When BaPbBr$_{3}$Cl in Pmn2$_{1}$ is calculated with r²SCAN, the volume is 31.4 Å³/atom. We ran r2SCAN+rVV10 on NaBBr4 in No. 63 and found that its volume is 27.9 Å³/atom. When RbHf$_{2}$AsS$_{3}$ in Pm is calculated with GGA-PBE, the volume is 28.5 Å³/atom. When Sr2Hg3Pb in P3m1 is calculated with r²SCAN, the volume is 29.8 Å³/atom. When Y$_{2}$GaS$_{2}$ in P4/nmm is calculated with r2SCAN+rVV10, the volume is 21.5 Å³/atom. We ran r2SCAN+rVV10 on BaZrCl$_{6}$ in R$\bar{3}$ and found that its volume is 29.6 Å³/atom. When CaBi$_{2}$Sb$_{2}$O$_{9}$ in Fmm2 is calculated with r²SCAN, the volume is 13.4 Å³/atom. When NHF6 in I-4m2 is calculated with r2SCAN+rVV10, the volume is 14.8 Å³/atom. When Ni$_{3}$Zn$_{2}$Si$_{4}$ in P$\bar{3}$m1 is calculated with r²SCAN, the volume is 13.4 Å³/atom. We ran r²SCAN on NbP$_{5}$O$_{15}$ in P1 and found that its volume is 13.7 Å³/atom. We ran r²SCAN on Nb$_{2}$In$_{7}$C in R$\bar{3}$m and found that its volume is 21.9 Å³/atom. We ran GGA-PBEsol on CaMg$_{4}$Hg in Cmmm and found that its volume is 23.8 Å³/atom. We ran r²SCAN on Hf$_{3}$TiO$_{8}$ in Fmm2 and found that its volume is 10.9 Å³/atom. When LaNi5 (P6/mmm) is measured, the volume is 14.42 Å³/atom (diffraction). We ran r²SCAN on CaCu5-type LaNi$_{5}$ and found that its volume is 14.0 Å³/atom. When Mg$_{2}$CdP$_{2}$ in P$\bar{3}$m1 is calculated with r²SCAN, the volume is 20.2 Å³/atom. When La2Al in I4/mcm is calculated with GGA-PBE, the volume is 30.0 Å³/atom. When SrAs$_{2}$ in P2$_{1}$/m is calculated with r2SCAN+rVV10, the volume is 25.5 Å³/atom. When Ba$_{2}$ZrSi$_{2}$O$_{8}$ in P4bm is calculated with r²SCAN, the volume is 15.3 Å³/atom. When LiNO2 in No. 44 is calculated with r2SCAN+D4, the volume is 9.9 Å³/atom. When GaAsO4 (P3121) is measured, the volume is 13.63 Å³/atom (293 K, diffraction). We ran r²SCAN on GaAsO$_{4}$ in I$\bar{4}$ and found that its volume is 16.2 Å³/atom. Experimentally, K2Si2O5 (Cc) has a volume of 15.15 Å³/atom (150 K, diffraction). When K$_{2}$Si$_{2}$O$_{5}$ in P6$_{3}$ is calculated with r2SCAN+rVV10, the volume is 16.6 Å³/atom. We ran r2SCAN+rVV10 on HgPt4Se2S3 in C2/c and found that its volume is 20.2 Å³/atom. When Ba2Pd2Si in Fdd2 is calculated with r²SCAN, the volume is 25.9 Å³/atom. We ran GGA-PBE on MgAuAl in Pnma and found that its volume is 18.4 Å³/atom. When Cr$_{2}$Se$_{2}$IBr in Ama2 is calculated with r2SCAN+rVV10, the volume is 24.6 Å³/atom. When L12 Fe$_{3}$Al is calculated with r²SCAN, the volume is 12.1 Å³/atom. We ran r²SCAN on MgAl$_{6}$Si$_{4}$ in R$\bar{3}$c and found that its volume is 17.5 Å³/atom. We ran r²SCAN on Sr6CdH12Br2 in P-3 and found that its volume is 15.8 Å³/atom. When Cs$_{2}$LiBiCl$_{6}$ in Fm$\bar{3}$m is calculated with r2SCAN+rVV10, the volume is 28.9 Å³/atom. We ran r²SCAN on PbSm3Ga5O14 in No. 143 and found that its volume is 12.9 Å³/atom. When Na$_{3}$NdBi$_{4}$ in P4/mmm is calculated with r2SCAN+rVV10, the volume is 28.8 Å³/atom. We ran GGA-PBEsol on Li$_{2}$HgBr$_{4}$ in Pc and found that its volume is 28.5 Å³/atom.